Calculated properties

CMoNZr in P3m1 by MACE-MPA-0 (machine-learned potential) -> bulk modulus 235 GPa
ReSSe in P63mc by optB88-vdW -> bulk modulus 41 GPa
C$_{4}$HfTa$_{3}$ in Pm$\bar{3}$m by MACE-MPA-0 (machine-learned potential) -> bulk modulus 354 GPa
tungstenite (S$_{2}$W) in P6$_{3}$/mmc by GFN1-xTB (tight binding) (remark: doubtful: it relaxed to a cell whose proportions differ from the given one's by over 8%) -> bulk modulus 63 GPa [lab value: bulk modulus = 61 GPa]
B$_{2}$NP in P$\bar{6}$m2 by DFT (LDA) -> bulk modulus 98 GPa
BaTiO3 in Pm-3m, on the lattice of SrTiO3 by DFT-PBE -> bulk modulus 218 GPa [lab value: unstrained BaTiO3 (cubic perovskite, Pm-3m): bulk modulus = 200 GPa]
Al$_{2}$AsSb in P3m1 by PET-MAD-S 1.6 (machine-learned potential) -> bulk modulus 59 GPa
GaIn$_{6}$Sb$_{7}$ in R3m by SevenNet-0 (machine-learned potential) -> bulk modulus 37 GPa
Nb$_{2}$O$_{8}$TaW in Pmmm by PET-OMat-S (machine-learned potential) (remark: doubtful: it relaxed to a cell whose proportions differ from the given one's by over 8%) -> bulk modulus 211 GPa
PdPt$_{2}$Si$_{3}$ in P4mm by SevenNet-l3i5 (machine-learned potential) -> bulk modulus 183 GPa
AsSbSeTe$_{2}$ in Cm by PET-OMat-S (machine-learned potential) (remark: doubtful: it relaxed to a cell whose proportions differ from the given one's by over 8%) -> bulk modulus 22 GPa
Cl$_{3}$CsPb in Pm$\bar{3}$m, with the lattice vectors of CsPbBr$_{3}$ by RPBE -> bulk modulus 9 GPa [lab value: Cl3CsPb (orthorhombic perovskite, Pnma): bulk modulus = 19 GPa (300 K, high-pressure synchrotron powder XRD)]
rock-salt NTi by DFT-PBE -> bulk modulus 280 GPa [lab value: bulk modulus = 318 GPa (rock-salt)]
C$_{2}$TiV in Imma by SevenNet-l3i5 (machine-learned potential) -> bulk modulus 253 GPa
high-pressure rhombohedral ClKO$_{3}$ by DFT-PBEsol -> bulk modulus 16 GPa
W in Im$\bar{3}$m by WC -> bulk modulus 322 GPa [lab value: bulk modulus = 323.2 GPa (bcc)]